Calculated properties

[PW91] face-centered cubic nickel: elastic stiffness coefficient c12 = 159.2 GPa, elastic stiffness coefficient c44 = 123.8 GPa, maximum local spin moment = 0.619 Bohr magnetons; vs measured: C12 = 147 GPa (single crystal, bulk value, ultrasonic), C44 = 123.5 GPa (fcc, single crystal, 300 K, adiabatic), ordered moment = 0.6 μB (fcc, for Ni, 0 K, neutron diffraction)
[LAK] Co [Fm-3m]: elastic stiffness coefficient c12 = 154.9 GPa, elastic stiffness coefficient c44 = 157.0 GPa, maximum local spin moment = 1.994 Bohr magnetons; vs measured: C12 = 160 GPa (298 K), C44 = 92 GPa (298 K); Co (cubic close-packed (fcc), nanocrystalline, Fm-3m): ordered moment = 1.8 μB (film, 21.6 nm, for Co, 300 K, SQUID magnetometry)